| compound | space group | case | theory | remark | result | lab value |
|---|---|---|---|---|---|---|
| chalcopyrite MgGeAs₂ | - | +2.4% biaxial strain in the (100) plane, other dimensions held | SevenNet-l3i5+D3(BJ) (machine-learned potential) | - | E_strain 10.82 meV atom⁻¹; average in-plane stress (σ_xx + σ_yy)/2 (tensile > 0) 2.802 GPa | - |
| Ti₃S₄Te₂ | #164 | - | HSE06+D3(BJ) | - | calculated band gap E_g 0.00 eV | - |
| PtCu6 | R-3 | - | rMS-RPBEl | - | DOS within ~0.2 eV of E_F 0.312 states/eV per atom | - |
| Co₈Mn₃FeGa₄ | #221 | - | PBEsol | - | heat of formation -0.24 eV atom⁻¹ | - |
| 1T-NbS₂ | - | at 0.5 GPa | HSE06+D3(BJ) | - | atomic volume 17.6 A^3/atom | - |
| Na₂CuSnCl₆ | #146 | at 0.5 GPa | PBEsol+DMFT | - | maximum long-time d-shell magnetic moment in the paramagnetic phase 0.004 μB; maximum instantaneous local moment of a d shell 0.201 μB; quasiparticle mass enhancement factor m*/m_b 1.000 | - |
| CdSe | Fm-3m | - | rSCAN | - | DOS within ~0.2 eV of E_F 0.191 states/eV per atom; Fermi velocity averaged over the Fermi surface 3.148 10⁵ m/s | - |
| Pb₅S₂SeTe₂ | #107 | - | LAK | - | electron effective mass 0.59 mₑ | - |
| TlCuTiSe3 | P21/m | - | PET-OMAD-S (machine-learned potential) | - | minimum optical phonon frequency ω_min at the Γ point (imaginary modes negative) 29.61 cm^-1 | - |
| W₂HfS₅Te | #156 | - | HSE06+D3(BJ) | doubtful: it includes the strain energy of another functional's geometry | heat of formation -0.97 eV atom⁻¹ | - |
| SrGeN₂O₈ | #12 | - | PBEsol | - | atomic volume 10.8 A^3/atom | - |
| MgBi2Te4 | R-3m | - | rev-vdW-DF2 | - | C33 44.31 GPa; C44 24.30 GPa; isotropic Poisson ratio (VRH) 0.258; directionally averaged hole effective mass (harmonic mean) 0.224 mₑ | - |
| YCo₂In | #194 | - | PBEsol | - | atomic volume 17.0 A^3/atom | - |
| C₁₄H₁₀N₄O₄ | #2 | at 1 GPa | rVV10 | - | calculated band gap E_g 2.43 eV | - |
| famatinite-type In₃GaAs₄ | - | -1.5% uniaxial strain along [001] | PBEsol | - | atomic volume 26.6 A^3/atom | - |
| Na₂H₄InO₄Br | #129 | on the lattice of Na2H4InO4Cl | HSE06 | - | mean nearest-neighbour (NN) spacing 1.417 Å; mean distance between the bromine site and the 4 closest atoms 2.416 Å | - |
| Fe₂NiB₃ | #155 | on the lattice of Fe2RuB3 | PET-OMat-S (machine-learned potential) | - | B_0 176 GPa | - |
| LuCr₂AlO₆ | #146 | - | r²SCAN | - | C44 120.3 GPa; maximum local spin moment 2.593 μB; isotropic Poisson ratio (VRH) 0.290; aggregate compressional wave velocity V_P 7.389 km/s; shear sound speed (polycrystalline) 4.019 km/s; elastic Debye temperature θ_D 614.6 K | - |
| MgPb₂Zn₃Te₆ | #156 | - | r²SCAN+D3(BJ) | doubtful: it includes the strain energy of another functional's geometry | heat of formation -0.47 eV atom⁻¹ | - |
| AuGa2 | Cmce | - | PBEsol | - | atomic volume 18.6 A^3/atom | AuGa2 (Fm-3m): volume 18.57 Å³/atom (diffraction) |
| Ta6W5Nb | Immm | - | PBEsol | - | DOS within ~0.4 eV of E_F 0.848 states/eV per atom | - |
| Ba₂HfOS₃ | #71 | - | PBEsol | - | electron effective mass 0.56 mₑ | - |
| Ge₂CuS₃ | #164 | - | PBEsol | - | atomic volume 16.7 A^3/atom | - |
| Sr2Ti2Sb2OF2 | I4/mmm | +1% biaxial strain in the (001) plane | PBEsol | - | DOS within ~0.2 eV of E_F 0.413 states/eV per atom; E_strain 1.742 meV atom⁻¹; average in-plane stress (σ_xx + σ_yy)/2 (tensile > 0) 1.585 GPa | - |